DFT results

Task: estimate the PBEsol result for rhombohedral IrPt [R-3m, no. 166].
Answer: cell volume per atom 14.5 Å³/atom

Task: estimate the PBEsol result for tetragonal GaAl4As2Sb3 [I-4m2, no. 119].
Answer: cell volume per atom 26.6 Å³/atom

Q: What does r2SCAN give for tetragonal Ag5Cu4 [I4/mmm, no. 139] (remark: doubtful: two programs disagree under PBEsol)?
A: The cell volume per atom is 14.8 Å³/atom.

Q: What does MACE-MPA-0 (machine-learned potential) give for Li5PSe [P4/mmm]?
A: The cell volume per atom is 15.4 Å³/atom.

Q: What does r2SCAN+D3(BJ) give for GaCl3 [R-3] (at 3 GPa)?
A: The cell volume per atom is 20.7 Å³/atom.
As measured, GaCl3 (C2/m) at ambient pressure has a volume of 29.31 Å³/atom (diffraction).

Q: What does SOGGA11 give for orthorhombic Pd2GeSb [Pmc21, no. 26]?
A: The cell volume per atom is 18.8 Å³/atom.

Q: What does r2SCAN give for tetragonal ZnHfBi [P4/nmm, no. 129]?
A: The cell volume per atom is 22.3 Å³/atom.

Task: estimate the PET-MAD-S 1.6 (machine-learned potential) result for Hf8Rh2AgAu [I4/mmm] (-2% biaxial strain in the (110) plane).
Answer: cell volume per atom 19.2 Å³/atom

Task: estimate the PBEsol result for trigonal Y2Pt3PdZn2 [P3m1, no. 156].
Answer: cell volume per atom 18.1 Å³/atom

Task: estimate the PBEsol result for LiNbO3-type MgTiO3 [R3c, no. 161].
Answer: cell volume per atom 10.2 Å³/atom
As measured, MgTiO3 (R-3) has a volume of 10.25 Å³/atom (diffraction).

Q: What does LDA give for tetragonal CaAgZnSi2 [I-4m2, no. 119] (-1.5% biaxial strain in the (001) plane)?
A: The cell volume per atom is 17.1 Å³/atom.

Q: What does PET-OMat-S (machine-learned potential) give for rhombohedral KCoSe2 [R3m, no. 160]?
A: The cell volume per atom is 21.8 Å³/atom.